Computed values

Formula, Space group, Theory, Computed E_g [eV], measured
Al2W5, R-3m, hybrid DFT (HSE06), 0.0, -
ordered Mo0.25W0.75S2, P-6m2, HISS, 1.9, "Mo0.25W0.75S2 (alloy, P63/mmc): optical gap 1.9 eV (1 layer, reflectance contrast at room temperature)"